Calculated properties

With revPBE, we obtain for Ta (Im-3m) a density of states N(E) averaged over approximately EF ± 0.4 eV of 1.262 states/eV per atom. Calculations on Be2ZnCu3 (P-3m1, #164) with WC yield a density of states N(E) averaged over approximately EF ± 0.4 eV of 0.224 states/eV per atom. Calculations on Nb3W (Fm-3m, #225) with PBE yield a density of states N(E) averaged over approximately EF ± 0.4 eV of 0.987 states/eV per atom. Calculations on Zr3NbC4 (Pm-3m) with PBEsol (remark: doubtful) yield a density of states N(E) averaged over approximately EF ± 0.4 eV of 0.242 states/eV per atom. Calculations on CsCl-type TiRu with PBEsol yield a density of states N(E) averaged over approximately EF ± 0.4 eV of 0.286 states/eV per atom, a GH of 116.1 GPa, a Young's modulus E in the Hill approximation of 298.9 GPa, an elastic stiffness c11 of 446.7 GPa, an elastic stiffness c12 of 128.6 GPa and an elastic stiffness c44 of 93.80 GPa. Calculations on B2 RuSi with WC yield a density of states N(E) averaged over approximately EF ± 0.4 eV of 0.149 states/eV per atom. With revPBE, we obtain for IrPd3 (Pm-3m) a density of states N(E) averaged over approximately EF ± 0.4 eV of 1.535 states/eV per atom and an enthalpy of mixing ΔH_mix with respect to pure Fm-3m palladium and Fm-3m iridium of 150.0 meV/atom. Calculations on IrRhAl2 (P4/mmm, #123) (1:1 superlattice) with r2SCAN yield a density of states N(E) averaged over approximately EF ± 0.4 eV of 0.250 states/eV per atom, a GH of 113.1 GPa, a Young's modulus E in the Hill approximation of 291.9 GPa, an intraband plasma frequency ωp (isotropic average) of 4.503 eV, a Drude ħω_p (ab-plane component) of 4.530 eV and a c-axis Drude plasma frequency of 4.448 eV. With PBE, we obtain for Mg3Al5 (Amm2, #38) a density of states N(E) averaged over approximately EF ± 0.4 eV of 0.411 states/eV per atom and an enthalpy of mixing ΔH_mix with respect to pure P63/mmc magnesium and P63/mmc aluminum of 3.202 meV/atom. Calculations on Al2AsN (P-4m2) with LAK yield a density of states N(E) averaged over approximately EF ± 0.4 eV of 0.148 states/eV per atom. With r2SCAN, we obtain for ScTi2B6 (R-3m, #166) a density of states N(E) averaged over approximately EF ± 0.4 eV of 0.189 states/eV per atom. With PBE, we obtain for SrPb (P4/mmm) a density of states N(E) averaged over approximately EF ± 0.4 eV of 0.488 states/eV per atom. With PBEsol, we obtain for LaSnPb2 (P4/mmm, #123) a density of states N(E) averaged over approximately EF ± 0.4 eV of 0.592 states/eV per atom, a GH of 26.33 GPa, a Young's modulus E in the Hill approximation of 68.56 GPa, an ω_max(Γ) of the simulation cell of 128.9 cm-1, an enthalpy of mixing ΔH_mix from the Pm-3m end members LaPb3 and LaSn3 of 7.270 meV/atom and a Poisson's ratio (Voigt–Reuss–Hill average) of 0.302. With PW91, we obtain for alpha-Ca a density of states N(E) averaged over approximately EF ± 0.4 eV of 1.133 states/eV per atom. With PBE, we obtain for Pt a density of states N(E) averaged over approximately EF ± 0.4 eV of 1.551 states/eV per atom. Calculations on Pd with PBEsol (remark: doubtful) yield a density of states N(E) averaged over approximately EF ± 0.4 eV of 1.613 states/eV per atom. With r2SCAN, we obtain for Li (Im-3m) (started as I-43d) a density of states N(E) averaged over approximately EF ± 0.4 eV of 0.432 states/eV per atom and a structural energy difference ΔE relative to the bcc phase of 0.01 meV/atom. With PBEsol, we obtain for ScPb3S4 (Pm-3m, #221) (remark: doubtful) a density of states N(E) averaged over approximately EF ± 0.4 eV of 0.461 states/eV per atom. Calculations on NbV (Pm-3m, #221) with PBE yield a density of states N(E) averaged over approximately EF ± 0.4 eV of 1.527 states/eV per atom. Calculations on IrPt (P4/mmm, #123) with PBE yield a density of states N(E) averaged over approximately EF ± 0.4 eV of 1.373 states/eV per atom, a GH of 125.1 GPa, a Young's modulus E in the Hill approximation of 329.2 GPa, an ω_max(Γ) of the simulation cell of 185.5 cm-1, an enthalpy of mixing ΔH_mix with respect to pure Fm-3m platinum and Fm-3m iridium of 110.7 meV/atom and a Poisson's ratio (Voigt–Reuss–Hill average) of 0.316. With rSCAN, we obtain for L10 PdPt (remark: doubtful: the average over energy may be far from the value at the Fermi level itself, and can even change the other way) a density of states N(E) averaged over approximately EF ± 0.4 eV of 1.494 states/eV per atom. Calculations on L12 LaSn3 (Pm-3m) with LDA yield a density of states N(E) averaged over approximately EF ± 0.4 eV of 0.591 states/eV per atom. With LDA, we obtain for BiH3 (Pm-3m, #221) a density of states N(E) averaged over approximately EF ± 0.4 eV of 0.111 states/eV per atom. With PBEsol, we obtain for Mg4Ag4Bi3Sb (P-43m, #215) a density of states N(E) averaged over approximately EF ± 0.4 eV of 0.220 states/eV per atom, an ω_max(Γ) of the simulation cell of 184.3 cm-1 and an enthalpy of mixing ΔH_mix from the F-43m end members MgAgSb and MgAgBi of 1.994 meV/atom. Calculations on ScAlIn2 (P4/mmm) with PBE yield a density of states N(E) averaged over approximately EF ± 0.4 eV of 0.441 states/eV per atom and an enthalpy of mixing ΔH_mix from the Pm-3m end members ScAl3 and ScIn3 of 56.76 meV/atom. With PBEsol, we obtain for rock-salt HfN a density of states N(E) averaged over approximately EF ± 0.4 eV of 0.294 states/eV per atom, a GH of 172.6 GPa, a Young's modulus E in the Hill approximation of 432.9 GPa, an elastic stiffness c11 of 663.7 GPa, an elastic stiffness c12 of 108.6 GPa and an elastic stiffness c44 of 124.3 GPa. In experiments on it, the shear modulus is 202 GPa (cubic), the Young's modulus is 498 GPa (rock salt, orientation average from single-crystal elastic constants), the C11 is 679 GPa (295 K, neutron scattering), the C12 is 119 GPa (rock salt) and the C44 is 150 GPa (295 K, neutron scattering). With WC, we obtain for rock-salt NbC (Fm-3m, #225) a density of states N(E) averaged over approximately EF ± 0.4 eV of 0.361 states/eV per atom. Calculations on Co3NiSi8 (Pm-3m) with PBE yield a density of states N(E) averaged over approximately EF ± 0.4 eV of 0.300 states/eV per atom. With PBEsol, we obtain for TlCd (P4/mmm) a density of states N(E) averaged over approximately EF ± 0.4 eV of 0.422 states/eV per atom, a GH of 5.09 GPa, a Young's modulus E in the Hill approximation of 14.64 GPa, an ω_max(Γ) of the simulation cell of 94.58 cm-1, a Poisson's ratio (Voigt–Reuss–Hill average) of 0.439 and a polycrystalline longitudinal elastic wave velocity vl of 2.114 km/s. With PBE, we obtain for Y2LuB6 (R-3m, #166) a density of states N(E) averaged over approximately EF ± 0.4 eV of 0.309 states/eV per atom, a GH of 159.5 GPa, a Young's modulus E in the Hill approximation of 364.0 GPa, an enthalpy of mixing ΔH_mix from the P6/mmm end members YB2 and LuB2 of 6.210 meV/atom, a Poisson's ratio (Voigt–Reuss–Hill average) of 0.141 and a polycrystalline longitudinal elastic wave velocity vl of 7.638 km/s. Calculations on Nb2VB6 (R-3m, #166) with PBE yield a density of states N(E) averaged over approximately EF ± 0.4 eV of 0.413 states/eV per atom and an enthalpy of mixing ΔH_mix from the P6/mmm end members NbB2 and VB2 of 27.21 meV/atom. With revTPSS, we obtain for Y3AgIr2 (P-3m1) a density of states N(E) averaged over approximately EF ± 0.4 eV of 0.462 states/eV per atom.